First-principles data

At the DFT (PBE) level, monoclinic NbMo3N4 (C2/m) shows a density of states N(E) averaged over approximately E_F ± 0.4 eV of 0.449 states/eV per atom, a G_Hill of 207.4 GPa and an E_VRH of 516.5 GPa. At the PET-MAD-S 1.6+D3(BJ) (machine-learned potential) level, rhombohedral ordered Ga0.125Al0.875P (R3m) shows a C44 of 42.65 GPa. At the revPBE level, InAlAsSb (P3m1) shows an enthalpy of formation of -0.24 eV atom⁻¹. At the MACE-MPA-0+D3(BJ) (machine-learned potential) level, Tl2TaNbO6 (P4/mmm) shows a bulk modulus K of 205 GPa. At the SevenNet-0 (machine-learned potential) level, rhombohedral Cs4MgAs2Cl12 (R-3m) shows a volume of 31.9 Å^3/atom. According to DFT (PBEsol), tetragonal CaTiO3 (P4mm) has a computed E_g of 2.16 eV. Experimentally, CaTiO3 (perovskite, Pnma) has a band gap of 3.5 eV (approximate). According to HSEsol, GeC7 (P-43m) has a computed E_g of 3.39 eV. At the rev-vdW-DF2 level, hexagonal WBiI (P-6m2) (external pressure of 2 GPa) shows a lattice parameter a of 3.367 angstrom, a lattice constant c of 14.98 angstrom, a volumetric mass density of 11.73 g/cc, a mean nearest-neighbour distance of 2.854 angstrom, a min. W–1NN distance of 2.819 angstrom and a maximum distance from W to its first-shell neighbors of 2.889 angstrom. According to DFT (PBEsol), tetragonal CaZn3O4 (I-42m) has a computed smallest direct gap of 1.451 eV. At the DFT (PBEsol) level, hexagonal NiCu (P-6m2) shows an avg. Fermi velocity v_F of 3.474 10⁵ m/s, a polarization-averaged intraband plasma energy of 5.472 eV, a free-carrier plasma energy in the ab plane of 5.860 eV, a Drude plasma energy ħω_p along the c axis of 4.600 eV, a mean ρ_0 × λ over crystal directions of 6.723 10⁻¹⁶ Ω m² and a basal-plane resistivity scaling figure of merit (ρ_0λ) of 5.694 10⁻¹⁶ Ω m². According to DFT-LDA, Ag6InSn (P4/mmm) (+1% biaxial strain in the (001) plane) has a computed E_g of 0.00 eV. According to PBE+D3(BJ), Ag5CuSn6 (P-3m1) (-1.5% biaxial strain in the (0001) plane, other dimensions held) (remark: doubtful) has an elastic strain energy of 5.792 meV atom⁻¹. At the DFT (PBEsol) level, Li2TaNbO6 (R-3) shows a C13 of 104.9 GPa, a C33 of 285.4 GPa, a C44 of 111.4 GPa, a polycrystalline Poisson's ratio ν (Hill average) of 0.227, a polycrystalline longitudinal sound velocity of 6.835 km s⁻¹ and a transverse acoustic velocity v_T in polycrystalline form of 4.062 km s⁻¹. At the MACE-MPA-0 (machine-learned potential) level, TaNbCo6 (P4/mmm) (+1% uniaxial strain along [100]) shows a volume of 12.2 Å^3/atom. According to DFT (PBE), rhombohedral PtRu3 (R-3m) (cell parameters taken from PtNi3) has a density of states N(E) averaged over approximately E_F ± 0.2 eV of 0.831 states/eV per atom and an avg. Fermi velocity v_F of 6.244 10⁵ m/s. According to DFT (r2SCAN), zincblende Si0.5Ge0.5 has a volume of 21.3 Å^3/atom. At the MS2 level, orthorhombic CoNi3 (Cmmm) shows a density of states N(E) averaged over approximately E_F ± 0.2 eV of 0.342 states/eV per atom, an avg. Fermi velocity v_F of 5.676 10⁵ m/s, a spin polarisation near the Fermi level of -9.82 % and a maximum site-projected spin moment of 1.696 Bohr magnetons. As measured, CoNi3 (alloy, Fm-3m) has an ordered moment of 1.9 μB (for Co, neutron diffuse scattering). According to HSE06+D3(BJ)-ATM, Y2ScGaN4 (R-3m) has a computed smallest direct gap of 2.500 eV. According to DFT (r2SCAN), hexagonal VSeS (P-6m2) has a density of states N(E) averaged over approximately E_F ± 0.4 eV of 0.219 states/eV per atom, a spin polarisation near the Fermi level of -20.31 % and a maximum site-projected spin moment of 0.961 Bohr magnetons. At the DFT (PBE) level, cubic Rb2TeBr6 (Fm-3m) (cell parameters taken from Rb2TeCl6) shows a mean electronic dielectric constant ε_∞ of 4.532, a directionally averaged long-wavelength refractive index of 2.129 and an optical birefringence (extraordinary minus ordinary) of 0.000. According to DFT (PBE), rutile-type SiO2 has a static k value of 11.5. Experiment gives SiO2 (phase not stated) a static permittivity of 3.9. At the MACE-MPA-0 (machine-learned potential) level, cubic RhCo (Fd-3m) shows a G_Hill of 119.8 GPa, an E_VRH of 304.8 GPa, a highest Γ-point phonon frequency of the simulation cell of 249.3 1/cm, a ΔE relative to the R-3m configuration of -0.224 meV atom⁻¹, a polycrystalline Poisson's ratio ν (Hill average) of 0.273 and a polycrystalline longitudinal sound velocity of 6.090 km s⁻¹. According to DFT (PBE), cubic K2SeBr6 has an electron effective mass m* of 0.39 m0. According to r2SCAN+D3(BJ), trigonal ordered GaTe0.75Se0.25 (P3m1) (uniaxial strain ∥ [0001]: +3%) has a computed smallest direct gap of 0.924 eV. According to DFT (PBEsol), Sn4S5Se3 (Cm) (-2% biaxial strain in the (001) plane) (remark: doubtful) has a directionally averaged hole effective mass (harmonic mean) of 0.566 m0. At the LAK level, trigonal GeBiGa3Te7 (P3m1) (remark: doubtful: it includes the strain energy of another functional's geometry) shows an enthalpy of formation of -0.06 eV atom⁻¹. According to PET-MAD-S 1.6 (machine-learned potential), orthorhombic Si8CGe7 (Amm2) has a volume of 19.6 Å^3/atom. According to DFT (PBE), monoclinic LaScO3 (C2/m) (external pressure of 6 GPa) (remark: doubtful) has a directionally averaged hole effective mass (harmonic mean) of 2.071 m0. According to DFT (r2SCAN), Fe3PdNi2 (C2/m) (+2% biaxial strain in the (001) plane) has a net magnetization of 1.73 μ_B/atom. According to DFT (PBE), orthorhombic Ru3Ag (Cmmm) has a lowest zone-center optical phonon frequency (negative if imaginary) of -83.75 1/cm. According to DFT (PBEsol), Sn3Ge (C2/m) has a lattice parameter a of 11.38 angstrom, a cell length b of 11.20 angstrom, a lattice constant c of 3.114 angstrom, a volumetric mass density of 7.175 g/cc, a mean nearest-neighbour distance of 2.805 angstrom and a conventional-cell β of 90.08 °. At the DFT (r2SCAN) level, TiSiO4 (Cmmm) shows an enthalpy of formation of -3.08 eV atom⁻¹.